Crystal & Space group & System & Functional & Result & experiment \\
\hline
GaAlNAs & P3m1 & -0.8% biaxial strain in the (0001) plane & DFT-PBEsol & cell length a 3.536 angstrom; cell length c 6.013 angstrom; crystallographic density D$_{x}$ 4.735 g/cm³; mean nearest-neighbor separation 2.055 angstrom; d$_{min}$(N–first shell) 1.882 angstrom; maximum distance from N to its first-shell neighbors 2.110 angstrom & - \\
Au3Cu & Pm-3m & - & DFT-PBE & cell length a 4.042 angstrom; crystallographic density D$_{x}$ 16.46 g/cm³; mean nearest-neighbor separation 2.858 angstrom & a = 3.965 Å (diffraction) \\